compound & space group & system & functional & remark & result & measured \\
\hline
monoclinic Ge₄SSe₃ & Pm, monoclinic & -0.75% uniaxial strain along [010] & rev-vdW-DF2 & - & V/N 23 Å³ per atom & - \\
GeSnS2Se2 & - & sheet & PBE & - & conduction band minimum below the vacuum level 5.6 eV & - \\
orthorhombic ScBN₂ & Pmm2, orthorhombic & - & rev-vdW-DF2 & - & directionally averaged hole effective mass (harmonic mean) 1.262 m_0 & - \\
orthorhombic TaZrGe₂ & Pmm2, orthorhombic & at 5 GPa & PBEsol & - & V/N 17 Å³ per atom & - \\
olivine-type lithium cobalt phosphate & - & - & rev-vdW-DF2 & - & cell length a 9.062 angstrom; lattice parameter b 6.265 angstrom; c-axis length 4.857 angstrom; crystal density 3.874 g cm⁻³; mean NN distance 1.680 angstrom; shortest interatomic distance involving Co 1.981 angstrom & a = 10.211, b = 5.93, c = 4.704 Å (298 K, diffraction, on the paper's own axes) \\
monoclinic Al₂Ag₂SeS₃ & C2, monoclinic & -1.5% biaxial strain in the (001) plane & LDA & doubtful: it includes the strain energy of another functional's geometry & energy difference ΔE with respect to the unstrained lattice 0.949 meV atom⁻¹ & - \\
chalcopyrite magnesium silicon phosphide & I4̄2d, tetragonal & -0.8% uniaxial strain along [001] & SCAN & - & V/N 21 Å³ per atom & unstrained MgSiP2 (I-42d): volume 20.65 Å³/atom (diffraction) \\
monoclinic ZrHfS₄ & P2/m, monoclinic & on the lattice of HfTiS4 & PBE+D3(BJ) & - & minimum optical phonon frequency ω_min at the Γ point (imaginary modes negative) 75.70 cm-1 & - \\
As₄Se₄BrClI₂ & - & two-dimensional crystal, +1.5% uniaxial strain along a shortest lattice vector & PBE & - & E_vac − E_VBM 5.3 eV & - \\
hexagonal HfTa₂N₃ & P6̄m2, hexagonal & on the lattice of Ta2NbN3 & LDA (VWN) & - & mean density of states in a window of roughly ±0.4 eV centred on EF 0.320 states/eV per atom & - \\
Bi₂Te₃ (bismuth telluride) & - & two-dimensional crystal, +2.25% biaxial strain in its plane & HSE06+D4 & - & conduction band minimum below the vacuum level 4.7 eV & - \\
ReMn5Pt2 & Amm2 & - & SCAN & doubtful & mean density of states in a window of roughly ±0.2 eV centred on EF 0.453 states/eV per atom & - \\
tetragonal Nb₂ScCsO₇ & P4/mmm, tetragonal & - & r2SCAN & - & directionally averaged hole effective mass (harmonic mean) 1.366 m_0 & - \\
tetragonal WAs₂ (tungsten diarsenide) & I4/mmm, tetragonal & - & r2SCAN & - & mean density of states in a window of roughly ±0.2 eV centred on EF 0.615 states/eV per atom; average band velocity magnitude at EF 5.847 10⁵ m/s & - \\
MoReS2Te2 & - & sheet, +2.4% uniaxial strain along a shortest lattice vector & PBEsol & - & transverse in-plane strain ε_trans -0.490 % & - \\
Pb2HfTiO6 & Fm-3m & +1.2% uniaxial strain along [110] & r2SCAN & doubtful & conduction-band effective mass 0.86 m_0 & - \\
ThRh2 & Fd-3m & - & SevenNet-0 (machine-learned potential) & - & longitudinal wave velocity of the polycrystalline aggregate 3.711 km s⁻¹; transverse elastic wave velocity in the polycrystal 1.065 km s⁻¹; Debye temperature derived from elastic moduli 136.1 K & - \\
orthorhombic KAuO₂ (potassium aurate) & Cmcm, orthorhombic & on the lattice of KCuO2 & GLLB-SC & - & calculated Eg^dir 3.656 eV & - \\
tetragonal Pb₂ZrTiO₆ (PZT 50/50) & P4mm, tetragonal & +2% uniaxial strain along [100] & PBE & - & energy difference ΔE with respect to the unstrained lattice 1.851 meV atom⁻¹; uniaxial stress σ (positive in tension) 2.062 GPa & - \\
PbFCl & F-43m & - & PBE & - & cell length a 6.614 angstrom; crystal density 6.007 g cm⁻³; mean NN distance 2.864 angstrom & PbFCl (matlockite, P4/nmm): density 7.12 g/cm³ (microbalance) \\
orthorhombic WGeSi & Cmcm, orthorhombic & - & PBEsol & doubtful & mean density of states in a window of roughly ±0.2 eV centred on EF 0.153 states/eV per atom & - \\
trigonal Zn₂HgCdS₄ & P3m1, trigonal & - & MACE-MPA-0 (machine-learned potential) & - & ΔEf -0.6 eV atom⁻¹ & - \\
SnGeSi2O8 & Pmmm & +2.4% uniaxial strain along [010], other dimensions held & rSCAN & - & conduction-band effective mass 0.31 m_0 & - \\
half-Heusler HfPtGe & F-43m & - & PET-OMat-S+D3(BJ) (machine-learned potential) & without LO-TO splitting & top zone-centre optical mode 180 cm-1 & - \\